We ran LAK on Cd₂BiBr (P3m1, no. 156) and found that its N(E) within ~0.2 eV of E_F is 0.176 states/eV per atom and its avg. Fermi velocity v_F is 4.413 10⁵ m/s.
We ran PBEsol on Fe₂Ni (I4/mmm, no. 139) (+1.6% equibiaxial strain in (001)) and found that its net magnetic moment μ is 1.95 Bohr magnetons per atom.
We ran GLLB-SC on Ga₂AlAs₃ (Imm2, no. 44) (+3% equibiaxial strain in (001)) and found that its calculated energy band gap is 1.07 eV.
We ran PBEsol on InSe (Pnnm, no. 58) (fixed InS cell) and found that its arithmetic mean of the Voigt and Reuss shear moduli is 21.07 GPa, its Hill-averaged Young's modulus is 56.85 GPa, its highest Gamma-point phonon wavenumber of the calculated cell is 245.7 cm-1 and its polycrystalline longitudinal sound velocity is 3.610 km s⁻¹.
We ran PBEsol on Mo₃Sn (P6₃/mmc, no. 194) and found that its N(E) within ~0.2 eV of E_F is 0.631 states/eV per atom.
When hexagonal close-packed Ni is calculated with SCAN (remark: doubtful), the avg. Fermi velocity v_F is 3.422 10⁵ m/s.
We ran PBE+rVV10L on Ca₃Ag₃PSb₂ (P-6, no. 174) (remark: doubtful: it includes the strain energy of another functional's geometry) and found that its E_form is -0.71 eV/atom.
When ordered Sc₀.₅Al₀.₅N (R-3m, no. 166) (ordering with R-3m symmetry, 38% of pairs unlike) is calculated with LDA (remark: doubtful: it includes the strain energy of another functional's geometry), the E_form is -1.89 eV/atom.
We ran PBE on ordered W₀.₅Mo₀.₅N (P-3m1, no. 164) (+3% biaxial strain in (11-20), no Poisson relaxation) and found that its calculated energy band gap is 0.00 eV.
We ran PBE on Heusler LuCu₂In and found that its density is 9.748 g cm⁻³, its average nearest-neighbor distance ⟨d_NN⟩ is 2.846 Å, its cell length a is 6.574 Å and its average distance from the Cu site to its 8 nearest neighbors is 2.846 Å. When it is measured, a = 6.509 Å (MnCu2Al type).
We ran PET-OMat-S (machine-learned potential) on YSc4N5 (R-3m) and found that its arithmetic mean of the Voigt and Reuss shear moduli is 140.4 GPa, its Hill-averaged Young's modulus is 335.8 GPa, its single-crystal elastic constant C11 is 372.9 GPa, its single-crystal elastic constant C12 is 94.49 GPa, its single-crystal elastic constant C13 is 82.94 GPa and its single-crystal elastic constant C33 is 388.9 GPa.
When Ag5CuSn2 (Pmm2) is calculated with WC, the calculated energy band gap is 0.00 eV.
When HfTiC2 (Cm) is calculated with PET-OMAD-S (machine-learned potential), the softest optical mode frequency at q = 0 (negative if unstable) is 143.2 cm-1.
When L10 FeNi (-1% equibiaxial strain in (001)) is calculated with EAM (force field), the V/N is 10.3 A^3/atom. Experiment gives unstrained FeNi (P4/mmm) a volume of 11.49 Å³/atom (diffraction).
We ran PBEsol on bcc Fe and found that its N(E) within ~0.2 eV of E_F is 0.939 states/eV per atom, its avg. Fermi velocity v_F is 4.179 10⁵ m/s, its spin polarisation in the vicinity of the Fermi level is 45.42 %, its arithmetic mean of the Voigt and Reuss shear moduli is 105.1 GPa, its Hill-averaged Young's modulus is 272.6 GPa and its single-crystal elastic constant C11 is 324.0 GPa. As measured, Fe (Im-3m) has a shear modulus of 81.4 GPa (polycrystal, 293 K, soft), a Young's modulus of 207 GPa (α, bcc, 298 K) and a C11 of 242 GPa (bcc α).
We ran LDA on Co₃NiSi₈ (R-3m, no. 166) (-3% uniaxial deformation along [1-100], cell otherwise fixed) and found that its N(E) within ~0.4 eV of E_F is 0.248 states/eV per atom, its strain energy per atom is 11.46 meV/atom and its uniaxial stress (tension positive) is -10.37 GPa.
When Si (P63/mmc) is calculated with PBEsol (remark: doubtful), the avg. Fermi velocity v_F is 14.46 10⁵ m/s.
We ran HSE06@PBE on ordered Ge₀.₅Si₀.₅O₂ (P2₁, no. 4) (fixed SnSiO₄ cell) and found that its calculated lowest direct bandgap is 6.129 eV.
We ran PBE on beta-SiC (+1% biaxial strain in (001), no Poisson relaxation) (remark: without LO-TO splitting) and found that its top zone-centre optical mode is 758 cm-1. Measurements on unstrained SiC (3C (zinc blende), F-43m) find a highest zone-centre phonon of 797.5 cm⁻¹ (292 K, FTIR reflectance).
When Mn₂PdZn (P4/mmm, no. 123) is calculated with PBE, the N(E) within ~0.4 eV of E_F is 0.801 states/eV per atom and the maximum local spin moment is 3.665 Bohr magnetons.
We ran r²SCAN on Hf₄Zr₂CP₅ (Cm, no. 8) and found that its E_form is -1.34 eV/atom.
We ran PBE+D3(BJ) on AsF₅ (I4/m, no. 87) (at 1 GPa) and found that its cell length a is 6.319 Å, its cell parameter along the c axis is 3.848 Å, its density is 3.672 g cm⁻³, its average nearest-neighbor distance ⟨d_NN⟩ is 1.759 Å, its shortest F–X distance (X in the first shell) is 1.726 Å and its largest F–ligand distance in the first coordination shell is 1.924 Å.
We ran LDA on CoNiSi2 (Pmn21) (+1% biaxial strain in the (001) plane) and found that its N(E) within ~0.2 eV of E_F is 0.327 states/eV per atom, its strain energy per atom is 2.501 meV/atom and its average in-plane stress (tensile positive) is 3.446 GPa.
When Fe₄PtNi₃ (C2/m, no. 12) (-1% equibiaxial strain in (001)) is calculated with PBEsol, the net magnetic moment μ is 1.59 Bohr magnetons per atom.
When In₄P₂AsSb (C2, no. 5) is calculated with r²SCAN, the energy difference ΔE with respect to the Pmm2 ordered configuration is 0.121 meV/atom.
We ran Tersoff (force field) on ordered Ge₀.₇Si₀.₃ (R3m, no. 160) (+3% biaxial strain in (0001), no Poisson relaxation) and found that its strain energy per atom is 24.08 meV/atom and its average in-plane stress (tensile positive) is 5.504 GPa.
We ran PBEsol on FeB-type TiSi (Pnma, no. 62) (at 7.5 GPa) and found that its cell length a is 6.336 Å, its b-axis length is 3.576 Å, its cell parameter along the c axis is 4.899 Å, its density is 4.545 g cm⁻³, its average nearest-neighbor distance ⟨d_NN⟩ is 2.434 Å and its shortest Si–X distance (X in the first shell) is 2.360 Å. Measurements on TiSi (FeB type, Pnma) at ambient pressure find a density of 4.34 g/cm³. Measurements on TiSi (Pnma) find a = 6.55, b = 3.64, c = 4.99 Å (published cell of synthetic TiSi, on the paper's own axes).
When CuMnO2 (P-1) (at 1.5 GPa) is calculated with PBE (remark: doubtful), the m_h* (harmonic average over directions) is 3.304 m_e.
We ran LAK on ordered Sn₀.₅Ge₀.₂₅Si₀.₂₅ (P-4m2, no. 115) and found that its V/N is 29.4 A^3/atom.
When HfZrTi2N4 (Cm) is calculated with PET-MAD-S 1.6 (machine-learned potential), the V/N is 10.8 A^3/atom.
We ran optB88-vdW on 1T-TiTe₂ (P-3m1, no. 164) (remark: without LO-TO splitting) and found that its top zone-centre optical mode is 258 cm-1.
When Ag₂As₂SnS₆ (P-3, no. 147) is calculated with PBE, the softest optical mode frequency at q = 0 (negative if unstable) is 46.27 cm-1.